Computed values

With DFT-LDA, we obtain for In₃ScO₆ [R3] a cell volume per atom of 12.2 Å^3/atom.
Calculations on Li2AuBi [F-43m] with PET-OMat-S (machine-learned potential) yield a cell volume per atom of 19.8 Å^3/atom. Experiment gives Li2AuBi (F-43m) a volume of 18.38 Å³/atom (diffraction).
With MACE-MPA-0 (machine-learned potential), we obtain for Sb [P63/mmc] a cell volume per atom of 27.2 Å^3/atom. In the lab, it shows a volume of 25.11 Å³/atom (diffraction).
With GGA-PBEsol, we obtain for SnMgAs₂ [R3m] ([0001] axis strained uniaxially by +1.5%) a cell volume per atom of 28.4 Å^3/atom.